According to r²SCAN, Mg<sub>2</sub>Ni<sub>3</sub>O<sub>5</sub> [C2/m] has a volume per atom of 9.1 Å3/atom.
At the GGA-PBE level, Na<sub>2</sub>CrO<sub>2</sub>F [P6<sub>3</sub>mc] shows a volume per atom of 11.0 Å3/atom.
At the r²SCAN level, Lu<sub>5</sub>Si<sub>3</sub>B [P6<sub>3</sub>/mcm] shows a volume per atom of 20.2 Å3/atom.
At the r²SCAN level, AgTiF<sub>6</sub> [P-1] shows a volume per atom of 13.8 Å3/atom. Measurements on it find a volume of 14.10 Å³/atom (diffraction).
According to r²SCAN, Na2CoFe2O5 [Pc] has a volume per atom of 13.3 Å3/atom.
According to r²SCAN, Ti<sub>8</sub>CoOs<sub>3</sub> [P4/mmm] has a volume per atom of 15.1 Å3/atom.
At the r²SCAN level, LaRhSn [C2/m] shows a volume per atom of 24.5 Å3/atom.
According to r2SCAN+rVV10, SrMn<sub>2</sub>Sb<sub>2</sub> [I4/mmm] has a volume per atom of 26.0 Å3/atom.
According to r²SCAN, Ba<sub>3</sub>ReO<sub>2</sub>N<sub>3</sub> [C2/m] has a volume per atom of 18.4 Å3/atom.
According to r²SCAN, La<sub>2</sub>Fe<sub>3</sub>Co<sub>2</sub>Ni<sub>12</sub> [R-3m] has a volume per atom of 13.2 Å3/atom.
At the r2SCAN+U level, Rb3CoF6 [Immm] shows a volume per atom of 18.5 Å3/atom.
At the r2SCAN+rVV10 level, Rb<sub>2</sub>HgSe<sub>2</sub> [Ibam] shows a volume per atom of 34.8 Å3/atom.